First-principles data

In experiments on Sc (P63/mmc), the highest zone-centre phonon is 230.5 cm⁻¹ (inelastic neutron scattering).
Task: estimate the DFT-r2SCAN result for alpha-Sc (remark: without LO-TO splitting).
Answer: highest phonon wavenumber at q = 0 (without LO–TO splitting) 236 cm⁻¹

Q: What does SevenNet-l3i5 (machine-learned potential) give for Co2Ni3Si10 (space group R-3m, rhombohedral) (remark: without LO-TO splitting)?
A: The highest phonon wavenumber at q = 0 (without LO–TO splitting) is 407 cm⁻¹.

Q: What does PET-OMAD-S+D3(BJ) (machine-learned potential) give for Li2AsBiO6 (space group R3) (remark: without LO-TO splitting)?
A: The highest phonon wavenumber at q = 0 (without LO–TO splitting) is 640 cm⁻¹.

In experiments on YTaO4 (M fergusonite (monoclinic)), the highest zone-centre phonon is 825 cm⁻¹ (Raman-active modes only, Raman spectroscopy).
Q: What does SevenNet-l3i5 (machine-learned potential) give for YTaO4 (space group P-4m2, tetragonal) (remark: without LO-TO splitting)?
A: The highest phonon wavenumber at q = 0 (without LO–TO splitting) is 653 cm⁻¹.